Computed values

Task: estimate the CHGNet 0.3.0 (machine-learned potential) result for PtGe2 [Pnnm].
Answer: volume 18.4 Å³ per atom
As measured, PtGe2 (Pnnm) has a volume of 17.39 Å³/atom (diffraction).